DFT results

CrFeGa2 (P4/mmm, tetragonal), uniaxially strained by +2.4% along [110] by optB86b-vdW => magnetic moment 0.00 Bohr magnetons per atom
half-Heusler LiZnP by WC => harmonic average of the effective mass of holes over crystal directions 0.218 m_0
HfZrTi2Mo8 (P3m1) by PET-OMat-S (machine-learned potential) => min. optical phonon freq. at Γ (imag. as negative) 98.72 cm^-1
α-SnSe, -2.4% isotropic strain within the (100) plane by GW (G₀W₀@PBE) => calculated minimum vertical band gap 0.722 eV [observed: unstrained SnSe (orthorhombic layered, Pnma): smallest direct gap 1.06 eV (single crystal, 300 K, spectroscopic ellipsometry)]
AsSb3SeTe5 (Cm) by PBE+D3(BJ) => cell volume per atom 29.2 A^3/atom
rock-salt MgTe by GLLB-SC => me* 0.26 m_0
RuNi (R-3m, rhombohedral), +1.5% isotropic strain within the (0001) plane by PBE+SOC => electronic DOS in a window of about ±0.2 eV centered on the Fermi energy 1.442 states/eV per atom, mean carrier speed at the Fermi energy 3.439 10⁵ m/s
Zn5S4Se (R3m) by PBE+D3(BJ) (remark: doubtful: it includes the strain energy of another functional's geometry) => formation energy per atom -0.80 eV atom⁻¹
rhombohedral Bi, uniaxially strained by +1.5% along [1-100] by r²SCAN (remark: doubtful) => electronic DOS in a window of about ±0.2 eV centered on the Fermi energy 0.046 states/eV per atom
ordered MnGa0.5Al0.5Ge (P4mm, tetragonal) by r²SCAN (remark: doubtful: it includes the strain energy of another functional's geometry) => formation energy per atom -0.14 eV atom⁻¹
CdF2, sheet, +2% biaxial strain in its plane by GGA-PBE => me* 0.55 m_0
RuNb2N3 (I4/mmm, tetragonal) by MACE-MPA-0 (machine-learned potential) (remark: doubtful: it relaxed to a cell whose proportions differ from the given one's by over 8%) => C44 44.40 GPa, ν_VRH 0.379, polycrystalline P-wave velocity 7.453 km/s, polycrystalline transverse sound velocity 3.290 km/s, θD^el 502.0 K
Co (Im-3m, cubic) by WC => electronic DOS in a window of about ±0.2 eV centered on the Fermi energy 1.470 states/eV per atom, mean carrier speed at the Fermi energy 3.243 10⁵ m/s, spin polarization near EF -80.19 %, largest on-site spin moment 1.803 μ_B, energy relative to hcp 108.6 meV per atom [observed: Co (Im-3m): ordered moment 1.7 μB (film, for Co)]
Co7NiSi8 (R3), +0.75% biaxial strain in the (0001) plane by GGA-PBEsol => cell volume per atom 10.7 A^3/atom
AgLuS2 (R-3m, rhombohedral) by vdW-DF (remark: doubtful) => harmonic average of the effective mass of holes over crystal directions 0.634 m_0
ZrPtSe2Te2, 2D form, biaxial strain ε∥ = -1.5% by r²SCAN (remark: doubtful) => E_vac − E_VBM 4.83 eV
ordered In0.5Ga1.5O3 (Cm, monoclinic), uniaxially strained by -1% along [001] by GGA-PBE => cell volume per atom 11.8 A^3/atom
LuScO3 (I4/mcm), on the lattice of BiScO3 by RPBE => calculated band gap Eg 2.38 eV
TaInF5 (Immm, orthorhombic) by PBE+D3(BJ) (remark: doubtful) => electronic DOS in a window of about ±0.2 eV centered on the Fermi energy 0.555 states/eV per atom
hexagonal close-packed Y by GGA-PBEsol => electronic DOS in a window of about ±0.2 eV centered on the Fermi energy 1.943 states/eV per atom, mean carrier speed at the Fermi energy 2.592 10⁵ m/s, direction-averaged Drude plasma frequency 4.160 eV, intraband plasma energy for polarisation parallel to the basal plane 3.510 eV, ωp ∥ c 5.224 eV, ρ0λ averaged over transport directions 9.819 10⁻¹⁶ Ω m²
Si3C5 (P-43m, cubic) by GW (G₀W₀@PBE) => calculated band gap Eg 2.18 eV
YInN2 (P4/nmm), +1.5% biaxial strain in the (001) plane, other dimensions held by GGA-PBE (remark: doubtful) => static k value 181.0
alpha-cristobalite SiO2 by GGA-PBEsol => E − E(I4/mmm) -14.81 meV per atom
ordered In0.5Al0.5N (P-6m2, hexagonal), P = 4 GPa by r²SCAN => harmonic average of the effective mass of holes over crystal directions 0.600 m_0